Simulation summary

Compound & Space group & Case & Method & Result & measured \\
\hline
ordered AlP$_{0.25}$Sb$_{0.75}$ & No. 25 & (001)-plane biaxial strain: -1% & MACE-MPA-0+D3(BJ) (machine-learned potential) & volume 26.1 Å³ per atom & - \\
Cd$_{2}$PCl & No. 156 & - & GGA-PBE & wavenumber of the lowest-lying optical phonon at the Brillouin zone centre (negative if imaginary) 33.57 cm-1 & - \\
CrFePtNi & No. 25 & +1.5% biaxial (100) strain at constant perpendicular cell length & r²SCAN & average nearest-neighbor distance 2.550 Å; shortest Fe–neighbor distance in the first coordination shell 2.484 Å; maximum distance from Fe to its first-shell neighbors 2.858 Å & - \\
ordered Si$_{2.25}$Ge$_{0.75}$N$_{4}$ & No. 1 & (100)-plane biaxial strain: -0.5% & GGA-PBE & wavenumber of the lowest-lying optical phonon at the Brillouin zone centre (negative if imaginary) 150.9 cm-1; ε$_{∞}$ (isotropic average) 4.501; orientationally averaged refractive index in the long-wavelength limit 2.122 & - \\
AlB$_{3}$P$_{4}$ & No. 44 & - & r²SCAN+D3(BJ) & enthalpy of formation 0.05 eV per atom & - \\
2H-WSe2 & P63/mmc & +1% biaxial strain in the (0001) plane & SevenNet-l3i5+D3(BJ) (machine-learned potential) & volume 20.3 Å³ per atom & unstrained WSe2 (P63/mmc): volume 20.15 Å³/atom (diffraction) \\
ordered CGe$_{0.6}$Si$_{0.4}$ & No. 8 & - & PET-MAD-S 1.6 (machine-learned potential) & volume 11.4 Å³ per atom & - \\
h-scandium nitride & - & - & GGA-PBEsol & calculated E$_{g}$ (direct) 1.066 eV & ScN (rock-salt, Fm-3m): smallest direct gap 2.1 eV \\
SiGe & P3m1 & -1.5% uniaxial strain along [1-100] & PBEsol0 & calculated E$_{g}$ (direct) 1.915 eV & - \\
Mo2Se3Te & P3m1 & +1% biaxial strain in the (0001) plane, other dimensions held & LDA & electron effective mass m* 0.56 m0 & - \\
Cu$_{2}$NF & No. 115 & - & PET-MAD-S 1.6 (machine-learned potential) & C$_{44}$ 3.33 GPa & - \\
tungsten disulfide & - & nanosheet, both in-plane lattice constants changed by -2% & GGA-PBEsol & electron affinity (EA) 3.77 eV & - \\